DFT results

Compound  Symmetry  Case  Functional  Remark  Calculated smallest direct gap [eV]  experimental value
TlF-I  P4/nmm  sheet, 4 layers  HSE06@PBE  -  3.952  -
Sn2ZnO5  Cmcm, #63  -  LAK  -  1.727  -
K6Cl5Br(110) surface  P2/m, #10  slab thickness = 3.9 Å  DFT (PBE)  -  3.721  -
Cd2SeTe  P3m1  (11-20) surface, 8.9 Å film  DFT (PBE)  -  1.636  -
CsCNS  Pnma  -  DFT-LDA  -  4.147  -
B20 RuGe  -  -  HSE06 hybrid DFT  doubtful: the step to a band edge, which was taken from another method's bands, may not hold here  0.684  band gap 0.15 eV (B20 cubic, ceramic, electrical resistivity)
gallium monosulfide  P-6m2, #187  two-dimensional (2D) nanosheet, 4 layers thick  GLLB-SC  -  3.257  bulk GaS (P63/mmc): smallest direct gap 2.79 eV (powder, diffuse reflectance)
Hg3SSeTe(11-20) surface  P3m1, #156  slab thickness = 6.7 Å  HSE06 hybrid DFT  -  1.422  -
Sn3S2Se4  Cm, #8  two-dimensional (2D) nanosheet, 2 layers thick  optB86b-vdW  -  0.688  -
ordered AlP0.6As0.4(010) surface  Imm2, #44  slab thickness = 9.8 Å  HSE06@PBE  -  1.913  -
ilmenite-type zinc metatitanate  R-3, #148  -  HSE06 hybrid DFT  -  4.790  band gap 3.1 eV
InNbO4  P2/c  (001) surface, 7.8 Å film  HSE06@PBE  -  4.275  -
GeSSe  P3m1  sheet, 1 layer  HSEsol  -  1.378  -
Tl3Br2I(11-20) surface  P-6m2, #187  slab thickness = 4.5 Å  HSE03  -  3.426  -
Pb2SnSe2Te  Imm2  -  r2SCAN meta-GGA  -  0.194  -
ordered Cd0.5Zn0.5Te(11-20) surface  P3m1, #156  slab thickness = 11.0 Å  DFT (PBEsol)  -  1.619  -